DFT results

According to HSE, MgSiP₂O₈ (C2/m) has a theoretical minimum direct energy gap of 7.131 eV.

According to PET-OMAD-S (machine-learned potential), Ca₂AlGeP (P2₁/m) has a softest optical mode frequency at q = 0 (negative if unstable) of 75.70 cm^-1, a mean phonon thermal conductivity κ_ph at a temperature of 300 K of 1.939 W m⁻¹ K⁻¹ and a directionally averaged lattice thermal conductivity at room temperature without isotope scattering of 1.953 W m⁻¹ K⁻¹.

At the GGA-PBEsol level, ScIn₃Se₆ (R3) shows a Θ_D (elastic) of 212.6 K.

At the HSE level, Ba₆Se₃TeS₂ (C2/m) shows a V/N of 36.5 Å³ per atom.

According to GGA-PBEsol, BaAs (P6̄2m) (on the lattice of BaSb) has a theoretical minimum direct energy gap of 0.483 eV.

According to HSE, Ba₂LaBiO₆ (C2/m) has a theoretical minimum direct energy gap of 3.713 eV. Measurements on Ba2LaBiO6 (C2/m) find a band gap of 1.6 eV (optical absorption).

According to r²SCAN, CdRhNiTl (F4̄3m) has a ρ_calc of 12.26 g/cm^3, an average distance from each atom to its closest neighbor of 2.761 Å, a cell length a of 6.377 Å and a Tl-site bond length averaged over the 8 nearest neighbours of 2.761 Å.

According to rev-vdW-DF2, HfZrSn2Te8 (I-4m2) has a V/N of 36.0 Å³ per atom.